- Pt5La (P6/mmm), +0.8% uniaxial strain parallel to [1-100]: PET-OMAD-S (machine-learned potential) average volume per atom 18.5 Å3/atom; vs experimental value: unstrained Pt5La (P6/mmm): volume = 18.42 Å³/atom (diffraction)
- Ga3Al3P5As (Pmm2): PET-MAD-S 1.6 (machine-learned potential) bulk modulus B_0 76 GPa